Simulation summary

Task: estimate the hybrid DFT (HSE06) result for rhombohedral Rh₇Mn₆La₂CaO₂₄ in R3̄, #148.
Answer: formation energy -1.72 eV per atom

Task: estimate the an optimally tuned hybrid with spin-orbit coupling result for W3TeO12 in P1.
Answer: theoretical VBM–CBM gap 3.70 eV

As measured, Cu2SrGeS4 (trigonal) has a band gap of 2.8 eV.
Task: estimate the an optimally tuned hybrid with spin-orbit coupling result for trigonal Cu₂SrGeS₄ in P3₂21, #154.
Answer: theoretical VBM–CBM gap 2.64 eV

Q: What does DFT (r2SCAN) give for hexagonal Lu₃Sm in P6₃/mmc, #194 (remark: 4f moments left out; the magnetic order is undecided)?
A: The maximum on-site magnetic moment is 0.32 μB, the saturation magnetisation μ_0M_s is 0.20 T, the abs(P(E_F)) is 15 % and the E(lowest non-FM order) − E(FM) is 4 meV per magnetic atom.

Task: estimate the r2SCAN+rVV10 result for LiNbO3-type ReLiO₃.
Answer: G 93 GPa and elastic modulus 233 GPa

Experiment gives ThAl2 (P6/mmm) a volume of 23.13 Å³/atom (diffraction).
Task: estimate the DFT (LDA) result for ThAl2 in P6/mmm.
Answer: cell volume per atom 22.4 A^3/atom

Q: What does DFT (r2SCAN) give for tetragonal Pt₂CoCr in P4/mmm, #123?
A: The incompressibility is 198 GPa.

Q: What does DFT (r2SCAN) give for the (10-12) surface of Ho4Tl5 in P63/mcm (remark: perhaps lowered by a distortion)?
A: The specific surface energy is 0.88 J/m2.

Q: What does DFT (r2SCAN) give for a Se interstitial defect in monoclinic Dy₂O₃ (remark: with the framework broken)?
A: The binding energy (BE) of one additional Se atom is -3.07 eV.

Q: What does r2SCAN+rVV10 give for the (112̄6) surface plane of rhombohedral ZrLi₂TeO₆ in R3, #146?
A: The semi-local DFT electron affinity (EA) is 3.03 eV and the ionization potential (semilocal DFT) is 6.80 eV.

Task: estimate the RPA, on RPBE's structures result for the (001) surface plane of tetragonal TaZrN in P4/nmm, #129.
Answer: CO adsorption energy E_ads calculated within the random-phase approximation (RPA) -0.50 eV

Q: What does r2SCAN+U (on a learned potential's structures, which DFT didn't relax again where its forces were small, with any size correction from that potential's own relaxations) give for rhombohedral SnNiO₃ in R3̄, #148?
A: The copper interstitial migration energy along the most favorable pathway is 1.691 eV.